Simulation summary

Within DFT-PBEsol, AuSbV2O7 (C2, no. 5) is found to have a lattice parameter a of 7.366 Å, a lattice parameter b of 8.772 Å, a cell parameter along the c axis of 5.205 Å and a β angle of the conventional unit cell of 102.9 deg. Within DFT (LDA), Si_As (site 2 of 3) in In2PAs (P3m1, no. 156) (1 in 9) is found to have a lattice parameter a of 4.175 Å, a cell parameter along the c axis of 20.69 Å, an average nearest-neighbor distance at the 4-coordinate dopant site of 2.526 Å and a volume change per atom of -0.313 %. Within DFT-PBE, ZnCu2O4 (Fddd, no. 70) is found to have a lattice parameter a of 7.734 Å, a lattice parameter b of 7.735 Å and a cell parameter along the c axis of 10.85 Å. Mo2TlScO8 (P-3m1, no. 164) was studied in DFT-PBEsol, where its lattice parameter a equals 5.809 Å and its cell parameter along the c axis equals 7.346 Å. Within DFT-r2SCAN, Si6C5Ge (Pmm2, no. 25) is found to have a lattice parameter a of 3.126 Å, a lattice parameter b of 9.853 Å and a cell parameter along the c axis of 4.531 Å. Within DFT-PBE, P_N (next to 1 Ga and 3 In) in GaInN2 (P3m1, no. 156) (1 in 18) is found to have a lattice parameter a of 3.426 Å, a cell parameter along the c axis of 5.632 Å, an average nearest-neighbor distance at the 4-coordinate dopant site of 2.351 Å and a volume change per atom of 3.404 %. Al3Ga4As6Sb (I-4m2, no. 119) was studied in DFT-PBEsol, where its lattice parameter a equals 4.064 Å and its cell parameter along the c axis equals 40.13 Å. In the lab, LiNbO3 (R3c) shows a = 5.151, c = 13.874 Å (293 K, diffraction) and a density of 4.7 g/cm³ (point group 3m, single crystal). Within DFT-r2SCAN, ferroelectric lithium niobate is found to have a lattice parameter a of 5.130 Å, a cell parameter along the c axis of 13.89 Å, a crystal density of 4.654 g/cm^3, a mean NN distance of 1.913 Å and an average distance between Nb and its 6 nearest neighbours of 2.007 Å.